Calculated properties

Calculations on AlGa3In4N8 (space group Pm, monoclinic) with GGA-PBE yield a mean atomic volume of 13.7 Å³ per atom.
With GGA-PBEsol, we obtain for Li2NaKTe2 (space group Pmma, orthorhombic) a mean atomic volume of 27.0 Å³ per atom.
Calculations on CsCl-type RuSc with GGA-PBEsol yield a mean atomic volume of 15.9 Å³ per atom. In the lab, it shows a volume of 16.43 Å³/atom (diffraction).
With rigid-ion Morse (force field), we obtain for Sn2SiGeO8 (space group Pmmm) a mean atomic volume of 10.4 Å³ per atom.